Computed values

barium copper zinc silicide (Ba₄CuZn₃Si₁₉) (R3c, No. 161), (011̄2) facet
functional: r2SCAN
surface energy σ: 0.90 J m-2

Zr₃O₃N₂ (Cmcm, No. 63)
functional: r²SCANh
net spin moment: 0.00 μB per atom

SnSbSe₂S₂ (P3̄m1, No. 164)
functional: r²SCAN+rVV10
calculated E_gap: 0.00 eV

aluminum oxyhydroxide (I4/m, No. 87)
functional: r2SCAN
incompressibility: 123 GPa
experiment: AlO(OH) (Pmn21): bulk modulus 152 GPa (powder, static compression)

NbNi₃ intermetallic (P6₃/mmc, No. 194)
functional: r2SCAN
elastic shear modulus: 99 GPa
modulus of elasticity: 261 GPa

yttrium cadmium selenide (Y₂CdSe₄) (Pnma, No. 62), (101) facet
functional: r²SCAN+rVV10
ionization potential: 5.35 eV

Sc3Mg2B4 (P-3m1)
functional: r2SCAN
crystallographic density Dx: 2.90 g/cm3
energy relative to competing phases: 11 meV atom⁻¹
cohesive energy Ec: 5.08 eV atom⁻¹
DOS(EF): 0.53 per eV per atom

VPt₈ intermetallic (I4/mmm, No. 139)
functional: r2SCAN
formation enthalpy: -0.29 eV atom⁻¹